Simulation summary

We ran r2SCAN meta-GGA on rhombohedral HfO6Sc2Sr [R32] (remark: doubtful: it includes the strain energy of another functional's geometry) and found that its enthalpy of formation is -3.50 eV per atom.
We ran PET-OMat-S (machine-learned potential) on tetragonal Al4CuNi3 [P4/mmm] (-1.5% axial strain in the [001] direction) and found that its energy relative to the unstrained structure is 0.717 meV/atom and its uniaxial normal stress (compression negative) is -1.340 GPa.
We ran DFT (PBEsol) on TaSbO5 [I4mm] (at 7.5 GPa) and found that its relative volume change is -5.753 %.
We ran r2SCAN meta-GGA on trigonal C4Ta5Ti3 [P3m1] (biaxially strained by -2% in the (0001) plane) and found that its DOS within ~0.4 eV of EF is 0.577 states/eV per atom, its energy relative to the unstrained structure is 17.42 meV/atom and its mean biaxial stress (tension positive) is -10.77 GPa.
When MnZnS2 [P-6m2] is calculated with DFT (PBEsol), the cell volume per atom is 19.4 A^3/atom.
When monoclinic Cl2Fe3Na2P2 [C2/c] is calculated with PET-OMat-S (machine-learned potential), the enthalpy of formation is -0.41 eV per atom.
When tetragonal O6PbSnTi2 [P4/mmm] (pressure: 4.5 GPa) is calculated with DFT (PBE), the cell volume per atom is 12.1 A^3/atom.
When monoclinic CoO6Sr2V [Cm] is calculated with PBE+U, the largest local spin magnetic moment μ_spin is 3.030 μB.
We ran r2SCAN meta-GGA on tetragonal Ca2NbO6Sn [I4/m] and found that its cell volume per atom is 12.7 A^3/atom.
We ran DFT-LDA on orthorhombic ordered Ge0.3Si0.7 [Imm2] and found that its cell volume per atom is 20.2 A^3/atom.
When hexagonal BiIn [P63mc] is calculated with r2SCAN meta-GGA (remark: doubtful), the DOS within ~0.2 eV of EF is 0.042 states/eV per atom.
We ran rev-vdW-DF2 on orthorhombic AlB5N6 [Amm2] and found that its computed minimum direct band gap is 2.881 eV.
When CaPbZr2O6 [P4mm] is calculated with LAK (remark: doubtful: it includes the strain energy of another functional's geometry), the relative total energy (P4/mmm phase taken as zero) is -47.81 meV/atom.
When a sheet of CuO is calculated with r2SCAN meta-GGA, the DOS within ~0.2 eV of EF is 0.419 states/eV per atom.
We ran DFT (PBEsol) on Y3GaO6 [Cmc21] (+1% uniaxial strain along [001]) (remark: doubtful) and found that its hole conductivity effective mass (directional harmonic mean) is 2.014 mₑ.
When hexagonal Be3La2P4 [P-6m2] is calculated with DFT (PBEsol), the enthalpy of formation is -0.64 eV per atom.
When cubic AlLaLi2 [Fm-3m] is calculated with r2SCAN meta-GGA (remark: doubtful), the mean Fermi velocity ⟨vF⟩ is 3.743 10⁵ m/s.
When GaAlN2 [Pmc21] is calculated with PET-OMat-S (machine-learned potential), the cell volume per atom is 11.2 A^3/atom.
We ran r2SCAN meta-GGA on LaYCu2Sb4 [P4mm] (-2.4% uniaxial strain along [100]) and found that its cell volume per atom is 23.8 A^3/atom.
When tetragonal BaCl2O2Zr [P4mm] (pressure: 4 GPa) is calculated with DFT (PBEsol), the cell volume per atom is 17.2 A^3/atom.
We ran DFT (PBEsol) on rock-salt HgS [Fm-3m] (at 8 GPa) and found that its cell volume per atom is 18.9 A^3/atom. In experiments on HgS (F-43m) at ambient pressure, the volume is 25.05 Å³/atom (diffraction).
We ran DFT (PBE) on monoclinic AuCa6In [C2/m] and found that its cell volume per atom is 34.2 A^3/atom.
We ran DFT-LDA on rhombohedral Al3PtRu4Ti2 [R3m] (-1.5% axial strain in the [0001] direction) and found that its cell volume per atom is 13.4 A^3/atom.
We ran GW (G0W0@PBE) on tetragonal ClCsHK [P4mm] (+1.2% axial strain in the [001] direction) and found that its computed electronic band gap is 5.24 eV.